Compound; Symmetry; Case; measured; Functional; Remark; Result
Re₂GaCsO₆; P4/mmm, No. 123; [100]–[001] shear strain: +2.25%; -; DFT (PBEsol); doubtful: the run may have ended in a false, metastable or unconverged electronic or spin state; magnetic moment per atom 0.01 μ_B/atom
NbPb₂ScO₆; Amm2, No. 38; -; NbPb2ScO6 (alloy, Pm-3m): band gap 3.2 eV (optical absorption edge); HSEsol; -; theoretical Eg 3.79 eV
BiNaPI; R3m, No. 160; in the unit cell of AgBiPI; -; PET-OMat-S (machine-learned potential); without LO-TO splitting; ω_max(Γ) 295 cm⁻¹
InGaN2; P3m1; +1.5% uniaxial strain along [1-100]; -; DFT (PBEsol); -; average Poisson strain -0.404 %
AgMo₇; C2/m, No. 12; under biaxial strain of -1% in the (001) plane; -; PET-OMat-S (machine-learned potential); -; "energy relative to the unstrained structure 3.662 meV/atom; mean in-plane stress σ∥ (positive = tensile) -3.698 GPa"
SnAg₂Au; Fm-3m, No. 225; in the unit cell of LiAg₂Sn; -; DFT (PBEsol); -; "average DOS within approximately ±0.2 eV of the Fermi level 0.256 states/eV per atom; average vF 11.38 10⁵ m/s; C11 127.3 GPa; C12 145.7 GPa; C44 55.56 GPa"
Fe2Co3Ag3; P4mm; +2.4% uniaxial strain along [100]; -; SevenNet-0 (machine-learned potential); -; "energy relative to the unstrained structure 1.478 meV/atom; uniaxial normal stress (compression negative) 1.468 GPa"
alpha-GeTe; R3m; -; Poisson's ratio 0.25 (rhombohedral, ceramic, 300 K, derived from ultrasonic sound velocities), longitudinal speed of sound 3.3 km/s (polycrystal, resonant ultrasound spectroscopy), transverse speed of sound 1.74 km/s (polycrystal, 300 K, resonant ultrasound), Debye temperature 166 K (calorimetric, low-temperature limit); DFT (PBEsol); -; "C33 57.67 GPa; C44 42.33 GPa; polycrystalline Poisson's ratio ν (Hill average) 0.196; longitudinal sound speed in the polycrystalline material 3.753 km s⁻¹; polycrystalline shear wave velocity 2.308 km s⁻¹; θD^el 255.7 K"
PtRu₃; Imm2, No. 44; under biaxial strain of +0.75% in the (001) plane; -; r2SCAN meta-GGA; -; theoretical Eg 0.00 eV
CuRhCo₆Ta₄; Cm, No. 8; under biaxial strain of -2.4% in the (100) plane; -; DFT (PBEsol); -; volume 12.4 A^3/atom
Al5Sb4Bi; R3m; -; -; DFT-LDA; -; directionally averaged hole effective mass (harmonic mean) 0.161 m_e
ZnCoO₂; P3m1, No. 156; P3m1 atomic arrangement with 50% mixed pairs; -; PBE+U; doubtful: it includes the strain energy of another functional's geometry; ΔE relative to the P3m1 ordered structure (33% unlike pairs) -5.311 meV/atom
NbHfCN; P-6m2, No. 187; -; -; DFT (PBE); -; volume 13.6 A^3/atom
wurtzite ZnO; P63mc; at 8 GPa; -; DFT (PBEsol); -; relative volume variation -4.793 %
Ru₂SrBaO₆; P4/mmm, No. 123; -; -; SevenNet-0 (machine-learned potential); -; compression modulus 142 GPa
Cd3Zn3S4Se2; P3m1; -; -; DFT (PBE); -; volume 24.2 A^3/atom
Cs₂Ge₂Cl₃Br₃; P-4m2, No. 115; -; -; PET-OMAD-S (machine-learned potential); -; lowest zone-center optical phonon frequency (negative if imaginary) -135.9 cm⁻¹
Sn3Ge4C; P3m1; -0.75% biaxial strain in the (10-10) plane; -; DFT (PBE); -; theoretical Eg 0.00 eV
TiSnPb₂O₆; P4/mmm, No. 123; -; -; HSEsol; -; theoretical smallest valence-to-conduction band gap at the same k-point 2.978 eV
In2BAlN4; I-4; +1% biaxial strain in the (001) plane; -; DFT (PBEsol); doubtful; directionally averaged hole effective mass (harmonic mean) 1.024 m_e
L12 Pd₃V; -; -; -; DFT (PBE); not the ground state; "C12 142.9 GPa; C44 109.4 GPa; maximum site-projected spin moment 1.402 μ_B; Drude ħω_p (rms average over x, y and z) 4.146 eV; bulk resistivity × MFP, directional mean 8.917 10⁻¹⁶ Ω m²; polycrystalline Poisson's ratio ν (Hill average) 0.299"
Zn₅MnTe₆; P3m1, No. 156; -; -; PET-OMat-S (machine-learned potential); -; volume 30.0 A^3/atom
Mn₂Te₃; R-3, No. 148; -; -; DFT (PBEsol); -; "average DOS within approximately ±0.2 eV of the Fermi level 0.753 states/eV per atom; maximum site-projected spin moment 2.522 μ_B"
GeSi3C3Sn; P3m1; -; -; r2SCAN+rVV10; -; formation energy per atom -0.03 eV atom⁻¹